Crystal; Symmetry; System; experiment; Theory; Result
tetragonal CaPbMo2O8; I-4; -; -; r²SCAN50; "computed Eg^dir 6.862 eV; median energy of optical excitations 11.40 eV"
WSe3O12; C2; +2% uniaxial strain along [001]; -; LAK; computed Eg^dir 0.665 eV
Mo3WSe8; P-6m2; -; -; AM05+SOC; computed Eg^dir 1.037 eV
Rh4Sb4SeS3; R3; -; -; HSE06 hybrid DFT; "computed Eg^dir 1.771 eV; hole effective mass (harmonic mean over directions) 0.341 mₑ"
K2NiF4-type Sr2SnO4; I4/mmm; at 3 GPa; Sr2SnO4 (Cmce) at ambient pressure: optical gap 4.6 eV (roughly, at an unstated temperature, by optical absorption); B3LYP; "computed Eg^dir 5.465 eV; median energy of optical excitations 11.21 eV"
monoclinic In2Al2BP5; Cm; -; -; HSE06 hybrid DFT; computed Eg^dir 1.546 eV
rhombohedral KHCl2; R-3m; -; -; DD-PBE0; computed Eg^dir 9.099 eV
orthorhombic Ag3PS4; Pmn21; -; optical gap 2.43 eV (at room temperature, by diffuse reflectance); HSE06 hybrid DFT; computed Eg^dir 2.252 eV
trigonal La2Y3LuO9; P3m1; -0.8% biaxial strain in the (10-10) plane; -; HSE06 hybrid DFT; "computed Eg^dir 5.538 eV; E(ε) − E(0) 0.558 meV per atom; avg. in-plane stress (+ = tension) -0.714 GPa"
trigonal ordered Zn0.375Hg0.625Se0.5Te0.5; P3m1; Cm order with 50% unlike pairs; -; HSE06 hybrid DFT; computed Eg^dir 0.341 eV
trigonal ordered Mg0.25Cd0.75Se0.25Te0.75; P3m1; -2.4% biaxial strain in the (0001) plane; -; HSE06 hybrid DFT; "computed Eg^dir 1.386 eV; median energy of optical excitations 5.649 eV; E(ε) − E(0) 9.523 meV per atom; avg. in-plane stress (+ = tension) -1.836 GPa"
orthorhombic ordered Mg0.75Zn0.25O; Pmmm; -; -; GW (G0W0 from PBE); computed Eg^dir 5.711 eV
trigonal Sr3Mg2Cu2As4; P-3m1; -; -; HSE06 hybrid DFT; "computed Eg^dir 1.226 eV; hole effective mass (harmonic mean over directions) 0.175 mₑ"
monoclinic TlInCl6; C2; -3.6% biaxial strain in the (001) plane; -; r²SCAN+D3(BJ); computed Eg^dir 3.002 eV
C22H12Se4; P-1; -; -; DFT-LDA; computed Eg^dir 1.509 eV
orthorhombic TlPbI3; Cmcm; +3.6% biaxial strain in the (001) plane, other dimensions held; unstrained TlPbI3 (Cmcm): band gap 2.3 eV; HSE06@PBE; computed Eg^dir 2.800 eV